optB86b-vdW run on SrPdNi4 [P-6m2] finished: density of states within about 0.2 eV of the Fermi energy = 1.157 states/eV per atom, spin polarisation of the electronic states near the Fermi level = -46.81 %, largest on-site spin moment = 0.515 Bohr magnetons
LDA run on YbAgRuSi₂ [F222] (remark: doubtful: it includes the strain energy of another functional's geometry) finished: ΔH_mix relative to YbRu₂Si₂ (I4/mmm) and YbAg₂Si₂ (I4/mmm) = 91.10 meV/atom
HSE06 run on HfCdGa₂ [P4/mmm] finished: ΔHf = -0.29 eV/atom
HSE06 run on cubic ReO3 [Pm-3m] finished: density of states within about 0.2 eV of the Fermi energy = 0.173 states/eV per atom, average Fermi velocity = 10.86 10⁵ m/s
r²SCAN run on V₂CO [R3m] finished: average volume per atom = 9.1 A^3/atom
PBEsol run on Ag2Cu3Al2 [C2/m] finished: density of states within about 0.4 eV of the Fermi energy = 0.257 states/eV per atom
SevenNet-0 (machine-learned potential) run on strontium plumbate (SrPbO₃) [R3̄] finished: average volume per atom = 16.5 A^3/atom [experimental value: SrPbO3 (Pnma): volume = 14.54 Å³/atom (diffraction)]
MACE-MPA-0 (machine-learned potential) run on L12 trinickel aluminide, ε_biax = +1.6% in the (001) plane finished: average volume per atom = 11.4 A^3/atom
vdW-DF2 run on ScGaAl2N4 [Pmm2], +3% biaxial strain in the (001) plane finished: average volume per atom = 12.6 A^3/atom
LDA run on PdPt2Bi2 [R-3m] finished: calculated band-gap energy = 0.00 eV
rVV10 run on ZrWGeS₆ [P3m1] (remark: without LO-TO splitting) finished: highest phonon wavenumber at q = 0 (without LO–TO splitting) = 371 cm^-1
PET-OMat-S (machine-learned potential) run on MoTiSi₃C₅ [P3m1] finished: average volume per atom = 11.5 A^3/atom
SCAN run on GePb₃C₃Sn [Amm2] (remark: doubtful: it includes the strain energy of another functional's geometry) finished: ΔHf = 1.19 eV/atom
r²SCAN run on Zr2CN [P63/mmc] finished: mass per unit volume = 6.700 g/cc, average distance from each atom to its closest neighbor = 2.331 Å, cell parameter a = 3.280 Å, c lattice constant = 11.09 Å, mean bond length between the Zr site and its 6 nearest neighbours = 2.347 Å
MACE-MPA-0 (machine-learned potential) run on BaSrCa2P2O [I4mm], -1% uniaxial strain along [001] finished: E_strained − E_unstrained = 0.770 meV/atom, uniaxial stress (tension positive) = -1.005 GPa
r2SCAN+D3(BJ)-ATM run on KNaSbH [P3m1] finished: min. optical phonon freq. at Γ (imag. as negative) = 57.75 cm^-1, mean electronic dielectric constant ε∞ = 5.129, orientationally averaged refractive index in the long-wavelength limit = 2.265
r²SCAN run on Na₂LiRhH₆ [P3̄m1], ε_biax = +0.8% in the (0001) plane finished: E_strained − E_unstrained = 0.277 meV/atom, mean in-plane normal stress in the tension-positive convention = 0.487 GPa
PBEsol run on ordered Ta₀.₇₅Nb₀.₂₅N [Pmm2] finished: Debye temperature from elastic constants = 645.0 K
PBEsol run on Ca₂AsCl [P4/mmm] finished: bulk modulus = 45 GPa
PBEsol run on Ni₆Ge₂Si [P6̄2m], ε_biax = -1% in the (0001) plane finished: phonon-limited basal-plane resistivity at 300 K = 21.99 μΩ-cm, phonon resistivity ρph parallel to c at T = 300 K = 14.87 μΩ-cm, EPC constant λ = 0.258, electron mean free path λ (300 K) = 8.842 nm
HSE06 run on CsRb₂Ir₃Se₆ [Cm] finished: ΔHf = -0.76 eV/atom
r²SCAN run on RbCdP [P6̄m2] finished: ΔHf = -0.45 eV/atom
PBEsol run on Zr₃NiO [Cmcm], ε_biax = +2% in the (001) plane (remark: without LO-TO splitting) finished: highest phonon wavenumber at q = 0 (without LO–TO splitting) = 418 cm^-1
AM05 run on HfZr₂S₆ [C2/m] finished: harmonic mean of the directional hole effective masses = 0.664 m_0